Calculated properties

Calculations on Pt2Fe7 (P-31m) with LAK yield a magnetization M of 2.3 μB/atom.

Calculations on CsNdS2 (R-3m) with HSE06 yield a magnetization M of 0.8 μB/atom.

Calculations on NiFBr (P2_1/m) with HISS yield a magnetization M of 0.7 μB/atom.

With HSE06, we obtain for SrCrF6 (P312) (keeping the SrMoF6 lattice) a magnetization M of 0.2 μB/atom.

Calculations on CoNi5 (P4/mmm) with LDA yield a magnetization M of 0.8 μB/atom.

With HSE06, we obtain for hexagonal Mn3Ge (-0.75% uniaxial strain parallel to [0001]) a magnetization M of 3.2 μB/atom. In the lab, unstrained Mn3Ge (D0_22, I4/mmm) shows a saturation moment per atom of 0.23 μB (298 K, composition Mn3.4Ge).

With r²SCAN+rVV10, we obtain for Ni2PdO4 (Cmmm) (remark: not the ground state) a magnetization M of 0.6 μB/atom.

With HSE06, we obtain for SrLaFe2O6 (Fm-3m) a magnetization M of 0.9 μB/atom.

With rVV10, we obtain for 1T-manganese dioxide a magnetization M of 1.0 μB/atom.

Calculations on HfCo2Ga (Fm-3m) (-2% uniaxial strain parallel to [111]) with LDA (VWN) yield a magnetization M of 0.2 μB/atom. Experiment gives unstrained HfCo2Ga (Fm-3m) a saturation moment per atom of 0.15 μB.

Calculations on Sc2VZnN (P4/mmm) with r²SCAN yield a magnetization M of 0.3 μB/atom.

With PBEsol, we obtain for GdAlTe2 (P1) a magnetization M of 1.8 μB/atom.

With PBEsol, we obtain for hcp Ni (P63/mmc) a magnetization M of 0.6 μB/atom. Experimentally, Ni (Fm-3m) has a saturation moment per atom of 0.6 μB (bulk value).

With r²SCAN, we obtain for Ti3In2 (R-3m) (remark: doubtful) a magnetization M of 0.3 μB/atom.

With mBEEF, we obtain for BaIrSnO6 (P312) (remark: not the ground state) a magnetization M of 0.3 μB/atom.

Calculations on ScRuCo2C (P4/mmm) (+2% (001) biaxial strain, out-of-plane dimension fixed) with optB88-vdW yield a magnetization M of 0.2 μB/atom.